First-principles data

r2SCAN meta-GGA run on hexagonal W2CrCu3 (space group P63/mmc) finished: magnetic moment = 0.00 Bohr magnetons per atom
HSE06 hybrid DFT run on tetragonal Cu3BeO4 (space group P42/mmc) finished: enthalpy of formation = -1.22 eV per atom
PET-OMat, harmonic, on a structure that the potential relaxed and DFT didn't run on orthorhombic Fe3SnSi (space group Pmm2) finished: wavenumber of the lowest-lying q = 0 optical phonon computed with an ML potential (negative for an unstable mode) = -13 1/cm, highest Γ-point phonon frequency without LO-TO splitting (machine-learning potential) = 400 1/cm, lowest cell-doubling zone-boundary phonon frequency (MLIP, imaginary modes shown as negative) = -16 1/cm, frequency of the most unstable phonon mode with a machine-learned interatomic potential (negative, or 0 if all modes are stable) = -16 1/cm, maximum phonon frequency (machine-learning potential) = 406 1/cm
an optimally tuned hybrid (PBE-based) run on zircon-type YAsO4 finished: optimally tuned short-range exact-exchange fraction = 30.1 %, spread of the Wannier function used for tuning = 1.79 Å²
r2SCAN+rVV10 run on simple cubic Bi (space group Pm-3m) finished: cell volume per atom = 33.9 Å³/atom; vs experiment: Bi (R-3m): volume = 35.07 Å³/atom (78 K, diffraction)
r2SCAN meta-GGA run on monoclinic Cu3O4 (space group P21/c) finished: spin polarisation of the current along its most favourable direction = 0.00 %, maximal altermagnetic spin-splitting energy = 0.00 eV, average AM spin splitting = 0.000 eV, stabilization energy of the best altermagnetic state over the best non-altermagnetic state = -8.2 meV per magnetic atom
r2SCAN meta-GGA run on La3WN5 (space group P4/ncc), no spin finished: cell volume per atom = 16.2 Å³/atom
r2SCAN meta-GGA run on tetragonal SrAu5Al2As (space group I4mm) finished: cell volume per atom = 19.6 Å³/atom
r2SCAN+U+rVV10 run on monoclinic Sn2VO5 (space group P21/c) finished: enthalpy of formation = -2.07 eV per atom
r2SCAN+rVV10 run on monoclinic InHfPSe6 (space group P21/m), ISPIN = 1 finished: enthalpy of formation = -0.72 eV per atom
r2SCAN meta-GGA run on orthorhombic Y2NiRh4B4 (space group Fmmm) finished: bulk modulus B = 183 GPa
HSE06 hybrid DFT run on monoclinic Li3MnO2F2 (space group Cc) finished: HSE06 mean altermagnetic band splitting = 0.334 eV